PET-OMat-S (machine-learned potential) run on Ba2CuO2Te (P4/mmm), -0.5% axial strain in the [001] direction finished: V/N = 22.8 A^3/atom
DFT-PBE run on ordered SnS0.4Se0.6 (R-3m), -1% axial strain in the [100] direction finished: V/N = 26.5 A^3/atom
PET-MAD-S 1.6 (machine-learned potential) run on Ge3Si (P3m1), -1% uniaxial strain along [0001] finished: V/N = 22.0 A^3/atom
DFT-PBEsol run on ordered Nb0.5Ta0.5Si2 (F222) finished: V/N = 14.4 A^3/atom
DFT-r2SCAN run on Ge4S2SeTe (C2/m) finished: V/N = 21.9 A^3/atom
DFT-PBEsol run on InGa2P3 (indium gallium phosphide) (P6_3mc) finished: V/N = 21.8 A^3/atom
PET-OMat-S (machine-learned potential) run on Rh-Co compound Rh3Co7 (P3m1), ε_biax = +1% in the (0001) plane finished: V/N = 12.1 A^3/atom
DFT-PBEsol run on Hf2VC3 (hafnium vanadium carbide) (P-3m1) finished: V/N = 11.0 A^3/atom
r²SCAN+SOC run on Pt-Cu compound PtCu3 (Pm-3m) finished: V/N = 12.5 A^3/atom
MACE-MPA-0 (machine-learned potential) run on Ga5AlP6 (Cm), +1.5% biaxial strain in the (001) plane finished: V/N = 21.3 A^3/atom
RPBE run on tungsten trisulfide (Pm-3m) finished: V/N = 26.3 A^3/atom
DFT-PBE run on Pd6GeSi2 (P-6), -1.5% uniaxial strain along [0001] finished: V/N = 14.7 A^3/atom
DFT-PBEsol run on InGa4As2Sb3 (I-4m2), ε_biax = +0.8% in the (001) plane finished: V/N = 27.5 A^3/atom
EDIP (force field) run on 21R-silicon carbide (R3m), +0.75% axial strain in the [0001] direction finished: V/N = 10.4 A^3/atom [experimental value: unstrained SiC (P3m1): volume = 10.33 Å³/atom (diffraction)]
MEAM (force field) run on rhodium, external pressure of 12 GPa finished: V/N = 13.2 A^3/atom [experimental value: Rh (Fm-3m) at ambient pressure: volume = 13.75 Å³/atom (diffraction)]
PBE+D3(BJ) run on gallium(II) sulfide (R-3m), -1% axial strain in the [1-100] direction finished: V/N = 21.7 A^3/atom [experimental value: unstrained GaS (P63/mmc): volume = 21.57 Å³/atom (diffraction)]
DFT-PBEsol run on Fe-Pt compound FePt3 (P4/mmm) finished: V/N = 14.3 A^3/atom [experimental value: FePt3 (Pm-3m): volume = 14.42 Å³/atom (diffraction)]
DFT (LDA) run on α-cesium lead iodide (Pm-3m) finished: V/N = 46.6 A^3/atom [experimental value: CsPbI3 (Pnma): volume = 47.46 Å³/atom (295 K, diffraction)]
PET-MAD-S 1.6 (machine-learned potential) run on Sr2ZrTiO6 (strontium zirconium titanium oxide) (P4/mmm) finished: V/N = 13.1 A^3/atom
DFT-PBEsol run on KLaHf2O6 (I-42m) finished: V/N = 13.5 A^3/atom
AM05 run on rock-salt tin telluride finished: V/N = 31.9 A^3/atom [experimental value: volume = 31.45 Å³/atom (diffraction)]
DFT-PBEsol run on TiNbCo4 (F-43m), +3% biaxial strain in the (110) plane finished: V/N = 12.4 A^3/atom
DFT-PBEsol run on PtPdNi2Si4 (platinum palladium nickel silicide) (Pm), ε_biax = +1.6% in the (010) plane finished: V/N = 13.4 A^3/atom
DFT-PBEsol run on strontium titanate (P4mm) finished: V/N = 11.9 A^3/atom [experimental value: SrTiO3 (Pm-3m): volume = 11.91 Å³/atom (diffraction)]
PET-OMat-S (machine-learned potential) run on vanadium nitride (P6_3/mmc), ε_biax = +1% in the (0001) plane finished: V/N = 8.8 A^3/atom [experimental value: unstrained VN (Fm-3m): volume = 8.77 Å³/atom (diffraction)]
MACE-MPA-0 (machine-learned potential) run on SnGe4 (R3m), +2.4% biaxial strain in the (010) plane finished: V/N = 26.4 A^3/atom
DFT-PBEsol run on silica (Ima2), ε_biax = -1.6% in the (001) plane finished: V/N = 17.6 A^3/atom [experimental value: unstrained SiO2 (P3221): volume = 12.55 Å³/atom (diffraction)]
DFT-PBE run on Cu3PSb (Pmm2) finished: V/N = 17.3 A^3/atom
MACE-MPA-0 (machine-learned potential) run on zirconium nitride (P-6m2) finished: V/N = 12.4 A^3/atom [experimental value: ZrN (Fm-3m): volume = 11.99 Å³/atom (diffraction)]
SevenNet-0 (machine-learned potential) run on Ga2AlAs2Sb (P3m1) finished: V/N = 25.5 A^3/atom
DFT-PBE run on Pb3HgMgTe5 (R3m), +2.4% uniaxial strain along [0001] finished: V/N = 32.6 A^3/atom
MACE-MPA-0 (machine-learned potential) run on CeRuPO (P4/nmm), at 20 GPa finished: V/N = 14.2 A^3/atom